Q: What does PBE+D3(BJ) give for a neutral S vacancy in In4Te2SeS in P3m1 (32-atom cell)?
A: The avg. 1NN radial relaxation around the defect (+ outward, − inward) is -0.260 angstrom and the maximum displacement of a host atom from its unrelaxed position is 0.279 angstrom.

Measurements on CsCdBr3 (P63/mmc) find an optical gap of 4.1 eV (experimental value quoted from earlier work).
Q: What does rev-vdW-DF2 give for cubic perovskite CsCdBr3?
A: The computed energy band gap is 0.61 eV.

Q: What does PET-OMAD-S+D3(BJ) (machine-learned potential) give for a sheet of rhombohedral Bi2Se3 in R-3m (2 layers)?
A: The energy of cleavage is 0.65 J/m².

Q: What does GGA-PBEsol give for InAlO3 in P63/mmc?
A: The V/N is 10.9 Å^3/atom.